KPtF6 (R-3): theory against experiment

Lattice constant c
- calculated, DFT-r2SCAN: 7.255 Å
- expt.: 7.4 Å (powder XRD)
- expt.: 7.283 Å (single crystal, 100 K, single-crystal X-ray diffraction)

Lattice constant a
- calculated, DFT-r2SCAN: 7.344 Å
- expt.: 7.41 Å (single crystal, 100 K, single-crystal X-ray diffraction)
- expt.: 7.45 Å (powder XRD)